Simulation summary

When KNbS2 (space group P-6m2) is calculated with GW (G₀W₀@HSE06), the calculated band gap is 1.4 eV.
When L10 CoPt is calculated with TM, the calculated band gap is 0.0 eV. As measured, CoPt (phase not stated) has a band gap of 0 eV (metallic, no gap).
When CaSiO3 (calcium metasilicate) (space group P212121) is calculated with DFT-HSE06, the calculated band gap is 6.7 eV.
When Ge2In2STe4 (space group P-3m1) (fixed Sn2In2STe4 cell) is calculated with rev-vdW-DF2, the calculated band gap is 0.0 eV.
When VReS3Se (space group P3m1) is calculated with HSE06+D3(BJ), the calculated band gap is 0.0 eV.
When YTa2Rh3 (space group P4/mmm) is calculated with DFT-PBEsol, the calculated band gap is 0.0 eV.
When Gd2Ir3Ga (space group R-3m) is calculated with DFT-HSE06, the calculated band gap is 0.0 eV.
When GaAlNP (space group Pmc21) is calculated with HSEsol, the calculated band gap is 1.0 eV.
When AgInAt4 (space group I-4) ((001) plane strained biaxially by +0.8%) is calculated with r²SCAN0+SOC, the calculated band gap is 2.1 eV.
When GaAl3PSb3 (space group R3m) is calculated with DFT-HSE06 (remark: doubtful), the calculated band gap is 0.2 eV.
When rock-salt indium(III) nitride (space group Fm-3m) is calculated with HSE12+SOC, the calculated band gap is 1.5 eV. Experiment gives InN (P63mc) a band gap of 0.7 eV (photoluminescence).
We ran DFT-PBEsol on FePtO3 (space group R-3) (remark: not the ground state) and found that its calculated band gap is 0.0 eV.
We ran DFT-PBEsol on Ca2HgSi (space group Fm-3m) and found that its calculated band gap is 0.0 eV.
When ordered In0.25Al0.75As (space group P-43m) (+0.8% [001] uniaxial strain) is calculated with DFT-PBEsol, the calculated band gap is 1.3 eV.
When AlGa3S4Te2 (space group Cm) is calculated with DFT-HSE06, the calculated band gap is 3.0 eV.
When CuAgO (space group Cmcm) is calculated with DFT-HSE06, the calculated band gap is 1.9 eV.